Q: What does PBEsol give for NaLi₂YP₂ (No. 164)?
A: The bulk modulus B is 48 GPa.

Task: estimate the PBEsol result for Ge3Si2C (P3m1) (+1% biaxial strain in the (10-10) plane, other dimensions held).
Answer: lowest optical-branch frequency at the BZ center (negative for an imaginary mode) 70.93 cm-1

Task: estimate the PET-OMAD-S+D3(BJ) (machine-learned potential) result for InGa2P2As (P1).
Answer: bulk modulus B 74 GPa

Task: estimate the PBEsol result for NaLuRuH₆ (No. 216) (under +2.25% shear between [110] and [001]).
Answer: lowest optical-branch frequency at the BZ center (negative for an imaginary mode) 137.9 cm-1, average high-frequency dielectric constant 5.625 and isotropically averaged refractive index n(λ → ∞) 2.372

Task: estimate the r²SCAN result for CrCuTe₄ (No. 10) (cell parameters taken from CrAuTe₄).
Answer: average nearest-neighbour interatomic distance 2.683 Å and mean bond length between the Cu site and its 4 nearest neighbours 2.592 Å

Q: What does MACE-MPA-0 (machine-learned potential) give for Sc4PdAg (Cmmm)?
A: The cell volume per atom is 21.4 Å³/atom.

In experiments on unstrained Ca2Sn (PbCl2 type, Pnma), the band gap is 0.9 eV.
Task: estimate the BLYP+D3 result for cubic dicalcium stannide (No. 225) (+1% [001] uniaxial strain).
Answer: calculated bandgap 1.25 eV

Q: What does PBEsol give for LaCo₂Si₂ (No. 69)?
A: The calculated bandgap is 0.00 eV.

Q: What does HSE03 give for LaSrPdAg (Amm2)?
A: The N(E) within ~0.2 eV of EF is 0.713 states/eV per atom and the mean Fermi speed is 4.383 10⁵ m/s.

Task: estimate the PBEsol result for RbCdYBr₅Cl (No. 1).
Answer: cell volume per atom 36.1 Å³/atom

Q: What does r²SCAN give for CsAgSeF₆ (No. 149) (cell parameters taken from CsKSeF₆)?
A: The lowest optical-branch frequency at the BZ center (negative for an imaginary mode) is -138.3 cm-1, the average high-frequency dielectric constant is 2.223, the isotropically averaged refractive index n(λ → ∞) is 1.491 and the optical anisotropy Δn (ne − no) is -0.102.

Q: What does r²SCAN give for gadolinium oxybromide (GdOBr) (No. 129)?
A: The cell volume per atom is 22.1 Å³/atom.

Q: What does PBEsol give for Y₄AgZn (No. 123)?
A: The lowest optical-branch frequency at the BZ center (negative for an imaginary mode) is 62.27 cm-1.

Q: What does HSE12 give for SrSn₂Ge₂ (No. 164)?
A: The cell volume per atom is 28.0 Å³/atom.

Q: What does WC give for LaNiAl (No. 129)?
A: The N(E) within ~0.2 eV of EF is 0.671 states/eV per atom.

Q: What does LDA give for In3Ga2As5 (R3m) (+1.5% biaxial strain in the (0001) plane)?
A: The cell volume per atom is 26.0 Å³/atom.

Task: estimate the MS-PBEl result for Ba₂CaNbO₆ (No. 12) (-3% [100] uniaxial strain).
Answer: N(E) within ~0.2 eV of EF 0.915 states/eV per atom

Measurements on SbSBr (Pnma) find a volume of 26.75 Å³/atom (diffraction).
Task: estimate the HSE06+D3(BJ) result for antimony sulfobromide (SbSBr) (No. 12).
Answer: cell volume per atom 25.5 Å³/atom

Q: What does r²SCAN give for Sc₃AlN₄ (No. 221) (biaxially strained by +1.5% in the (001) plane)?
A: The calculated direct band gap is 0.769 eV.

Q: What does MS2 give for In₂Ga₂AsSb₂P (No. 6)?
A: The calculated bandgap is 0.00 eV.

Task: estimate the HSE06 result for scheelite-type hafnium germanate (biaxially strained by +2.4% in the (001) plane, cell otherwise fixed).
Answer: calculated bandgap 5.80 eV

Task: estimate the PET-MAD-S 1.6 (machine-learned potential) result for Rb₄BiAsSb₄ (No. 42) (remark: doubtful: it relaxed to a cell whose proportions differ from the given one's by over 8%).
Answer: formation energy -0.48 eV per atom

Measurements on unstrained ZnO (P63mc) find a band gap of 3.37 eV (powder, 10 K, photoluminescence).
Q: What does DD-PBE0 give for zincite (zinc oxide) (biaxially strained by -1% in the (101̄0) plane)?
A: The calculated bandgap is 2.95 eV.

Task: estimate the HSE12 result for MgPt₂Si₂ (No. 12) (remark: without LO-TO splitting).
Answer: highest-frequency Γ mode without LO–TO splitting 438 cm-1